Calculated properties

## Hf2Pt2GaBi [P-4m2]
vdW-DF3-opt1 results
lowest optical phonon at the zone centre (negative if imaginary): 89.05 cm⁻¹

## Fe3Sn [P63/mmc], +0.5% biaxial strain in the (10-10) plane
HSEsol results
net moment: 2.13 μB/atom
lab value: Fe3Sn (P63/mmc): net moment 1.7 μB/atom (at 2 K, by SQUID magnetometry, on a single crystal)

## rhombohedral WAl₂Mo₂C₅ [R3m]
r2SCAN results
volume: 10.1 Å³/atom

## Mn2CoInN [P4/mmm]
HSE06 results
net moment: 1.56 μB/atom

## trigonal Na₂SrSe₂ [P3̄m1], biaxial ε∥ = +2%, (112̄0) plane
HSE06 results
calculated band gap: 3.17 eV

## CaTiBr5 [C2/c]
N12 results
net moment: 0.14 μB/atom

## monoclinic CuSb [P2₁/m], external pressure of 8 GPa
LDA results
density of states within about 0.2 eV of the Fermi level: 0.386 states/eV per atom
mean Fermi velocity: 9.986 10⁵ m/s

## CCl2F2 [Fdd2]
PBEsol+D3(BJ) results
volume: 17.9 Å³/atom